With PBEsol, we obtain for InGaN2 in P3m1 (-2% biaxial strain in the (0001) plane) a bulk modulus K of 174 GPa.
With PBEsol, we obtain for RhCuAl2 in P4/mmm a bulk modulus K of 166 GPa.
With PET-OMAD-S (machine-learned potential), we obtain for LiCoSe2 in R-3m a bulk modulus K of 59 GPa.
With PBEsol, we obtain for zinc-blende InP (ε_[110] = +1.2%, uniaxial) a bulk modulus K of 65 GPa. Experimentally, unstrained InP (zincblende, F-43m) has a bulk modulus of 71.1 GPa (300 K, derived from measured elastic constants, ultrasonic wave velocity).
With PBEsol, we obtain for zinc-blende AlSb (ε_[110] = -3%, uniaxial) a bulk modulus K of 58 GPa. Measurements on unstrained AlSb (F-43m) find a bulk modulus of 58.1 GPa.
Calculations on SnGeO4 in I4_1/a with PBEsol yield a bulk modulus K of 190 GPa.
With PBEsol, we obtain for LuN in Fm-3m a bulk modulus K of 185 GPa.
Calculations on hcp Cd with PBEsol yield a bulk modulus K of 61 GPa. Measurements on it find a bulk modulus of 47.1 GPa.
Calculations on GaAlSb2 in P-4m2 with PBEsol yield a bulk modulus K of 53 GPa.
Calculations on IrCu in P-6m2 with PBEsol yield a bulk modulus K of 267 GPa.
Calculations on NbMo3N4 in P-6m2 with MACE-MPA-0 (machine-learned potential) yield a bulk modulus K of 394 GPa.
With PBEsol, we obtain for NaP3 in R-3m a bulk modulus K of 13 GPa.
Calculations on L12 AuCu3 in Pm-3m with PBEsol yield a bulk modulus K of 175 GPa. As measured, AuCu3 (Pm-3m) has a bulk modulus of 152 GPa.
Calculations on B2 ScAg with SCAN yield a bulk modulus K of 99 GPa.
Calculations on bcc Nb with PBE yield a bulk modulus K of 171 GPa. Measurements on Nb (Im-3m) find a bulk modulus of 169 GPa (298 K, isothermal, ultrasonic).
Calculations on galena (PbS) in Fm-3m (under 3 GPa) with PBEsol yield a bulk modulus K of 73 GPa. As measured, PbS (alpha, rock salt (B1), Fm-3m) at ambient pressure has a bulk modulus of 51 GPa (angle-dispersive powder XRD in DAC).
With PET-OMAD-S (machine-learned potential), we obtain for Li2AuIn in F-43m a bulk modulus K of 61 GPa.
Calculations on Li in Fm-3m with PET-OMAD-S (machine-learned potential) yield a bulk modulus K of 13 GPa. Experimentally, Li (Im-3m) has a bulk modulus of 12.1 GPa.
With PBEsol, we obtain for α-GaN a bulk modulus K of 190 GPa. As measured, it has a bulk modulus of 210 GPa (hexagonal, Voigt average of measured single-crystal stiffnesses).
With MACE-MPA-0 (machine-learned potential), we obtain for BaLi5 in P6/mmm a bulk modulus K of 12 GPa.
With r2SCAN, we obtain for Nb2Si in P-3m1 a bulk modulus K of 155 GPa.
With PET-OMAD-S (machine-learned potential), we obtain for AlB2-type YB2 in P6/mmm a bulk modulus K of 154 GPa.
With PET-OMAD-S (machine-learned potential), we obtain for L10 PtZn in P4/mmm (at 2.5 GPa) a bulk modulus K of 200 GPa.
Calculations on K in Im-3m with PBEsol yield a bulk modulus K of 4 GPa. Experiment gives K (Im-3m) a bulk modulus of 3.3 GPa (300 K).
With PET-OMAD-S (machine-learned potential), we obtain for Rh in Fm-3m (at 5 GPa) a bulk modulus K of 311 GPa. Experimentally, Rh (Fm-3m) at ambient pressure has a bulk modulus of 269 GPa.
Calculations on InAl2P2Sb in P3m1 with PET-OMAD-S (machine-learned potential) yield a bulk modulus K of 64 GPa.
With PET-OMAD-S (machine-learned potential), we obtain for TiTaNbC3 in I4mm a bulk modulus K of 276 GPa.
With r2SCAN, we obtain for Ir2RhPt in P4mm a bulk modulus K of 321 GPa.
Calculations on rock-salt AgBr in Fm-3m with GFN1-xTB (tight binding) yield a bulk modulus K of 55 GPa. When it is measured, the bulk modulus is 40.5 GPa (300 K).
Calculations on Ru3Cu in P-6m2 with PBEsol yield a bulk modulus K of 278 GPa.
Calculations on GaScAl2N4 in R-3m with PET-OMAD-S (machine-learned potential) yield a bulk modulus K of 232 GPa.
With r2SCAN, we obtain for NbTiCN in P3m1 a bulk modulus K of 275 GPa.